{"compound": "K2SI3Br3", "space_group": "Fmm2", "method": "rMS-RPBEl", "remark": "doubtful", "hole conductivity effective mass (directional harmonic mean) [m_e]": 0.872}
{"compound": "3R-molybdenum(IV) sulfide", "space_group": "R3m", "system": "sheared by +4.5% between the [1-100] and [0001] axes", "method": "v2-sregTM", "hole conductivity effective mass (directional harmonic mean) [m_e]": 0.789, "lab value": "unstrained MoS2 (2H, P63/mmc): hole mass 0.8 m_e (in the basal plane, 20 K, ARPES)"}
{"compound": "Cd2PbSe2Te", "space_group": "P3m1", "method": "DFT-LDA", "hole conductivity effective mass (directional harmonic mean) [m_e]": 0.372}
{"compound": "zinc-blende beryllium selenide", "space_group": "F-43m", "system": "biaxially strained by -3% in the (111) plane", "method": "TASK", "hole conductivity effective mass (directional harmonic mean) [m_e]": 0.367}
{"compound": "alpha-krypton difluoride", "space_group": "I4/mmm", "system": "at 1.5 gigapascals", "method": "r2SCAN+D3(BJ)", "remark": "doubtful", "hole conductivity effective mass (directional harmonic mean) [m_e]": 2.710}
{"compound": "LuSbO4", "space_group": "I41/a", "method": "r²SCAN", "remark": "doubtful", "hole conductivity effective mass (directional harmonic mean) [m_e]": 3.107}
{"compound": "InGaAl4As4P2", "space_group": "Cm", "method": "DFT-LDA", "hole conductivity effective mass (directional harmonic mean) [m_e]": 0.216}
{"compound": "ordered Y3Sc0.5In0.5N4", "space_group": "P2/m", "system": "uniaxial [100] strain of +0.8%", "method": "GGA-PBEsol", "hole conductivity effective mass (directional harmonic mean) [m_e]": 0.431, "energy relative to the unstrained structure [meV per atom]": 0.733, "uniaxial stress (tension positive) [GPa]": 2.236}
{"compound": "MgCu2SiSSe3", "space_group": "Cm", "system": "biaxially strained by +1.6% in the (001) plane", "method": "MS2", "hole conductivity effective mass (directional harmonic mean) [m_e]": 0.543}
{"compound": "Ge2SSe", "space_group": "Pmn21", "system": "+1.6% biaxial strain in the (010) plane", "method": "r2SCAN+rVV10", "hole conductivity effective mass (directional harmonic mean) [m_e]": 2.420}
{"compound": "zinc telluride (ZnTe)", "space_group": "R3m", "method": "MS2", "hole conductivity effective mass (directional harmonic mean) [m_e]": 0.254, "lab value": "ZnTe (phase not stated): hole mass 0.6 m_e (weighted average)"}
{"compound": "Cd5HgS3Te3", "space_group": "Cm", "system": "(001)-plane biaxial strain: +1.6%, cell clamped out of plane", "method": "HLE17", "hole conductivity effective mass (directional harmonic mean) [m_e]": 0.344}
{"compound": "AuSb3O6", "space_group": "P2/m", "method": "TM", "remark": "doubtful: the gap is so narrow that the bands may be inverted", "hole conductivity effective mass (directional harmonic mean) [m_e]": 1.500}
{"compound": "Ag2HfSeO6", "space_group": "Fm-3m", "system": "with the lattice vectors of Ag2HfTeO6", "method": "TASK", "remark": "doubtful", "hole conductivity effective mass (directional harmonic mean) [m_e]": 2.847}
{"compound": "Lu2ScAlO6", "space_group": "C2/m", "system": "uniaxial [010] strain of -1.5%", "method": "N12", "hole conductivity effective mass (directional harmonic mean) [m_e]": 1.185}
{"compound": "YSc2AlN4", "space_group": "C2/m", "system": "biaxially strained by +1% in the (010) plane", "method": "SCAN", "hole conductivity effective mass (directional harmonic mean) [m_e]": 0.417}
{"compound": "KCNTe", "space_group": "Pbcm", "method": "GGA-PBEsol", "hole conductivity effective mass (directional harmonic mean) [m_e]": 1.780}
{"compound": "BeMg3S4", "space_group": "I-42m", "system": "with the lattice vectors of BeCd3S4", "method": "GGA-PBEsol", "hole conductivity effective mass (directional harmonic mean) [m_e]": 0.626, "Hill-averaged shear modulus GH [GPa]": 25.37, "VRH-averaged elastic modulus E [GPa]": 65.37, "elastic tensor component C11 [GPa]": 74.06, "elastic tensor component C12 [GPa]": 40.09}
{"compound": "Nb3VS10", "space_group": "Pm", "method": "TASK", "hole conductivity effective mass (directional harmonic mean) [m_e]": 1.395}
{"compound": "Li2CdSTe", "space_group": "P3m1", "system": "+1.5% biaxial strain in the (0001) plane", "method": "GGA-PBEsol", "hole conductivity effective mass (directional harmonic mean) [m_e]": 0.370, "energy relative to the unstrained structure [meV per atom]": 2.108, "average in-plane stress (tensile positive) [GPa]": 1.030}
{"compound": "TlInCl6", "space_group": "C2", "system": "biaxially strained by -3.6% in the (001) plane", "method": "HSE06+D3", "remark": "doubtful", "hole conductivity effective mass (directional harmonic mean) [m_e]": 3.127}
{"compound": "CdAuF5", "space_group": "P-1", "method": "r²SCAN", "hole conductivity effective mass (directional harmonic mean) [m_e]": 1.922, "Hill-averaged shear modulus GH [GPa]": 12.60, "VRH-averaged elastic modulus E [GPa]": 32.95, "ν_VRH": 0.307, "longitudinal sound velocity vl (polycrystalline) [km/s]": 2.760}
{"compound": "C3H20N4O10", "space_group": "Fmm2", "system": "at 4 gigapascals", "method": "r2SCAN+D3(BJ)", "remark": "doubtful", "hole conductivity effective mass (directional harmonic mean) [m_e]": 4.916}
{"compound": "C8H6I2N2", "space_group": "Pca21", "method": "MS-PBEl", "hole conductivity effective mass (directional harmonic mean) [m_e]": 2.386}